Computed values

We ran derived from AMSET without the carriers' screening of phonons (r2SCAN's bands fitted to HSE06's, with spin-orbit coupling), and from the phonons' Boltzmann equation (r2SCAN) on CaCu₂O₄ [I4₁/a, no. 88] and found that its ZT_max (n-type, T = 900 K, κ_ph scaled from 300 K) is 0.121. We ran r2SCAN+rVV10 on NaZnSb2 [Pmmn] and found that its total magnetic moment per atom is 0.0 μ_B/atom. We ran HSEsol on chalcopyrite ZnGeP₂ and found that its volume per atom is 20 A^3/atom. In the lab, it shows a volume of 20.05 Å³/atom (diffraction). We ran r2SCAN meta-GGA on the (210) surface of B2 PdBe [Pm-3m] and found that its surface energy σ is 1.9 J/m^2. We ran r2SCAN meta-GGA on the (101̄1) surface of Ti₂GeC MAX phase and found that its surface energy σ is 2.1 J/m^2. When the (011̄5) surface of InSnBr₃ [R3c, no. 161] is calculated with r2SCAN+rVV10, the surface energy σ is 0.2 J/m^2. When Ni₂Ge₃O₈ [C2/m, no. 12] is calculated with r2SCAN+DMFT at 600 K with no U on the anions, the solar absorptance α_s of the 200 nm insulating film (DMFT) is 2 % and the DMFT-calculated linear absorption coefficient for 633 nm light is 0.0 per μm. We ran r2SCAN meta-GGA on the (101̄1) surface of Ho₂Pt₆B [R3̄m, no. 166] and found that its work function is 4.5 eV. When Sn₄As₃ [R3̄m, no. 166] is calculated with anisotropic Eliashberg theory in r2SCAN, the Tc within anisotropic Migdal-Eliashberg theory at the r2SCAN level is 0.7 K. Experiment gives Sn4As3 (R-3m) a superconducting temperature of 1.14 K (in a structure assigned to a non-centrosymmetric group, by heat capacity, on a single crystal). We ran r2SCAN+rVV10 on the (102) surface of BaCdS₂ [Pnma, no. 62] and found that its surface energy σ is 0.7 J/m^2. We ran r2SCAN+rVV10 on the (110) surface of chalcopyrite-type BeSiP₂ and found that its surface energy σ is 1.4 J/m^2. When MgFeBr₄ [R3̄m, no. 166] is calculated with r2SCAN+U+rVV10, the Γ_4ph/Γ_total of heat-carrying phonons at room temperature (r2SCAN+U, BTE) is 11.6 % and the thermal-conductivity-weighted median phonon mean free path Λ_50 at room temperature (Boltzmann transport, r2SCAN with Hubbard U) is 11.0 nm. We ran r2SCAN meta-GGA on the (310) surface of K3Pt4Pb4 [I-43m] and found that its surface energy σ is 0.5 J/m^2. When ZnSnSbP [Cc, no. 9] is calculated with r2SCAN meta-GGA, the ΔH_f is -0.2 eV per atom. We ran GGA-PBEsol on the (11-22) surface of Ta5N6 [P63/mcm] and found that its work function is 4.2 eV. When the (110) surface of TiCu₅ [F4̄3m, no. 216] is calculated with r2SCAN meta-GGA, the work function is 4.4 eV. When rhombohedral Al₄C₃ (temperature: 300) is calculated with Boltzmann equation in the hybrid HSE06, the average lattice thermal conductivity at room temperature from the Boltzmann transport equation (HSE06) is 29.33 W/(m·K), the smallest eigenvalue of κ_lat (HSE06, phonon BTE, T = 300 K) is 28.85 W/(m·K), the lattice thermal conductivity anisotropy ratio κ_max/κ_min at room temperature (BTE, HSE06) is 1.02 and the mean relative phonon linewidth at room temperature (BTE, HSE06) is 1.20 %. We ran r2SCAN meta-GGA on the (331) surface of ZrNbFe₄ [F4̄3m, no. 216] and found that its surface energy σ is 2.6 J/m^2. We ran r2SCAN meta-GGA on the (102̄) surface of BaZnGaF₇ [P2₁/c, no. 14] and found that its surface energy σ is 0.4 J/m^2. We ran r2SCAN meta-GGA on β-VTeO₄ and found that its lowest optic-mode frequency ω_opt,min is 56 cm⁻¹. We ran GGA-PBEsol on fresnoite (Ba₂TiSi₂O₈) and found that its ΔH_f is -3.1 eV per atom. When the (001) surface of BiSbTe₃ [P2₁/m, no. 11] is calculated with r2SCAN+rVV10, the VBM depth below vacuum is 5.4 eV. When the (111) surface of Ba₄P₂O [Cmce, no. 64] is calculated with r2SCAN meta-GGA, the surface energy σ is 0.5 J/m^2. We ran r2SCAN meta-GGA on ilmenite CdSnO₃ [R3̄, no. 148] and found that its electron density-of-states effective mass is 0.21 m_e, its hole density-of-states effective mass is 14.76 m_e, its minimum CB to CB+1 separation ΔE_min around the CBM is 4.47 eV, its lightest principal electron mass is 0.21 m_e, its maximum directional electron effective mass is 0.22 m_e and its splitting between the spin-up and spin-down conduction band minima is 0.00 eV. When ScHfRu₂ [Fm3̄m, no. 225] is calculated with r2SCAN meta-GGA, the ΔH_f is -0.8 eV per atom. When Sc₆Sb₅Se [C2/m, no. 12] is calculated with Ziman's formula (on r2SCAN's electron-phonon coupling, with PBEsol's spin-orbit correction), the temperature coefficient of the phonon-limited resistivity at room temperature (r2SCAN, with any spin-orbit correction) is 0.372 % per K. We ran r2SCAN meta-GGA on ZnSc2Se4 [Fd-3m] (temperature: 600, carriers: electrons, doping: 19) and found that its second-best-axis μ_n at 600 K computed with AMSET is 48 cm²/(V s), its fraction of electron scattering due to polar phonons in the pure crystal at 600 K is 100 %, its Fröhlich scattering rate for electrons in the pristine material at 600 K is 122.6 per ps, its electron drift mobility μ computed using AMSET at a carrier density of 10¹⁹ cm⁻³ and 600 K is 41 cm²/(V s), its n-type electrical conductivity from AMSET at a carrier density of 10¹⁹ cm⁻³ and T = 600 K is 65 S/cm and its n-type PF_max at 600 K (AMSET, best axis) is 3.7 μW/(cm K²). We ran HSEsol on Zn4Te3S [Pmn21] and found that its static ε_r is 10. When Sc₂Mg₂Ag [I4/mmm, no. 139] is calculated with GGA-PBEsol, the ρ(300 K) is 33 micro-ohm cm. When Ca₃In₂O₆ [Pbam, no. 55] is calculated with HSE06 hybrid DFT, the calculated E_g^dir is 3.38 eV, the calculated band gap with SOC is 3.38 eV, the density is 5.05 g cm⁻³ and the energy above the convex hull of competing phases is 56 meV atom⁻¹. We ran HSE06 hybrid DFT on Na₄MgIn(PO₄)₃ [R3c, no. 161] and found that its high-frequency dielectric constant is 2.47, its lowest optical phonon frequency ω_opt(Γ) is 78 cm⁻¹ and its ω_max(Γ) with LO–TO splitting is 1218 cm⁻¹. When SrBi₃Fe₃TiO₁₂ [R3, no. 146] is calculated with r2SCAN+U, the volume per atom is 12 A^3/atom.